At the M05 level, V2SeS3N6Cl4 (space group No. 1) shows a theoretical E_gap of 2.32 eV.

At the GGA-PBEsol level, the (11-20) surface plane of Pd3Au2In2Sn (space group No. 160) (8.8 Å thick film) (remark: doubtful: the cells may differ in a second way, such as a distortion that only some of them made, so their differences needn't come from the stated change) shows a DOS near E_F (about ±0.2 eV) of 0.421 states/eV per atom.

According to r²SCAN, a neutral Sn-on-Mo antisite in MoSn5 (space group I4/mcm) (24-atom cell, Mo-rich) has an E_f of 2.83 eV.

According to PBEsol+DMFT, a two-dimensional (2D) nanosheet of CuC4N2H4Cl2 has a largest long-lived d-shell local moment in the paramagnetic state of 0.748 Bohr magnetons and a highest instantaneous on-site magnetic moment of the d electrons of 0.882 Bohr magnetons.

At the HSE06 level, SnClI (space group No. 62) shows a theoretical largest eigenvalue gap in the neighborhood of the Fermi level of 3.149 eV and a theoretical energy gap between occupied and unoccupied states of 3.149 eV.

According to r²SCAN, Pt substituting for Ir (Pt_Ir) in Ti2Ir2Au (space group No. 127) (1/12 substitution) has a substitution energy E_sub of -0.36 eV.

According to r²SCAN, Ge substituting for Ga in Y3GaS6 (space group Cmc21) (1 in 4) has a M_tot per cell of 1 Bohr magnetons and a maximum spin magnetic moment on a single atom of 0.184 Bohr magnetons.

At the r²SCAN level, Zr substituting for Ta in KTaO3 (space group C2/m) (1 in 6) shows a substitution energy E_sub of 1.24 eV.

According to r2SCAN+D3(BJ), a two-dimensional (2D) nanosheet of AcSbOSe2 (space group No. 129) (1-layer) has an E_f of -1.80 eV atom⁻¹.

At the HLE16 level, the (10-10) surface plane of RbTlI2 (space group No. 166) (5.8 Å thick film) (remark: doubtful: a label or description may not fit the structure that was computed) shows an electron affinity of 2.92 eV.

According to GGA-PBEsol, the (100) surface of Zr4TaC4 (space group I4/m) (3.6 Å film) has a γ_surf of 2.70 J m⁻².

According to GGA-PBEsol, Li4CuNCl2 (space group No. 71) has a lowest zone-center optical phonon frequency (negative if imaginary) of 105.4 cm-1.

According to HSE12s, the (100) surface plane of KGdTe4 (space group No. 125) (6.7 Å thick film) has a net magnetization of 1.17 μB/atom.

Experiment gives AgTl3Te2 (P21/c) a formation enthalpy of -149.1 kJ/mol (298 K, EMF). At the r²SCAN level, AgTl3Te2 (space group P21/c) shows an E_f of -0.32 eV atom⁻¹.

According to HISS, the (11-20) surface plane of wurtsalt ZnZrN2 (space group No. 156) (8.2 Å thick film) has a theoretical smallest direct gap of 3.660 eV.

When LiCl (Fm-3m) is measured, the formation enthalpy is -408 kJ/mol (298 K). At the HSE06 level, lithium chloride (space group No. 136) shows an E_f of -1.96 eV atom⁻¹.